Computed values

| Formula | Symmetry | System | Theory | Remark | Result | expt. |
|---|---|---|---|---|---|---|
| Fe<sub>2</sub>Ge<sub>3</sub> | P-4c2, no. 116 | - | r2SCAN | - | net magnetization 0.0 Bohr magnetons per atom | - |
| half-Heusler MnPtSn | F-43m, no. 216 | - | PBEsol | - | spin moment per Mn atom 3.60 Bohr magnetons | ordered moment = 3.52 μB (cubic half-Heusler, for Mn, 2 K, powder neutron diffraction) |
| BaCoF<sub>4</sub> | Cmc2<sub>1</sub>, no. 36 | - | HSE06+D3 | - | formation energy per atom -3.3 eV atom⁻¹ | - |
| Ag2MoO4 | Fd-3m | - | vdW-DF3-opt2 | without LO-TO splitting | top zone-centre optical mode 829 1/cm | highest zone-centre phonon = 873 cm⁻¹ (powder, micro-Raman) |
| triclinic RuP<sub>4</sub> | - | - | SCAN | - | length of lattice vector a 4.711 Å; lattice constant b 7.148 Å; c 7.521 Å; angle between the b and c axes 111.16 deg; beta 90.38 deg; lattice angle γ 100.46 deg | a = 4.713 Å (diffraction, on the paper's own axes) |
| ZrI<sub>3</sub> | Pmmn, no. 59 | - | MACE-MPA-0 (a learned potential that was trained on PBE), at its own relaxed structure and not DFT's | in space group P6_3/mcm | volume 44 Å³/atom | ZrI3 (P63/mcm): volume = 37.78 Å³/atom (diffraction) |
| alpha-TeO<sub>2</sub> | - | - | revTPSS | - | length of lattice vector a 4.836 Å; c 7.577 Å | a = 4.796, c = 7.626 Å (paratellurite, single crystal) |
| perovskite KZnF<sub>3</sub> | Pm-3m, no. 221 | - | r2SCAN | - | formation energy per atom -2.8 eV atom⁻¹ | - |
| fluorite-type AuIn<sub>2</sub> | - | - | HSE06+D3 | - | formation energy per atom -0.2 eV atom⁻¹ | formation enthalpy = -18 kcal/mol (298.15 K) |
| FeAl<sub>2</sub>O<sub>4</sub> | Fd-3m, no. 227 | - | r2SCAN0 | - | computed minimum direct energy gap 4.93 eV | - |
| K3B6O10Cl | R3m | on the r2SCAN structure | DD-r2SCANH | - | computed minimum direct energy gap 9.24 eV | - |
| InBr<sub>3</sub> | C2/m, no. 12 | - | r2SCAN+D3 | - | formation energy per atom -1.0 eV atom⁻¹ | formation enthalpy = -97.2 kcal/mol (298 K) |
| B2 CoAl | - | - | optB88-vdW | - | spin moment per Co atom 0.00 Bohr magnetons | - |
| Ba3V2O8 | R-3m | - | BLYP | the highest polar mode's | TO phonon frequency at Γ 827 1/cm | - |
| rhombohedral LaAlO<sub>3</sub> | R-3c, no. 167 | - | vdW-DF2 | - | volume 12 Å³/atom | volume = 11.05 Å³/atom (diffraction) |
| FeBr<sub>2</sub> | P-3m1, no. 164 | - | HSE06+D3 | D3 may have made this false | spin moment per Fe atom 3.62 Bohr magnetons | ordered moment = 4.2 μB (for Fe, 4.2 K) |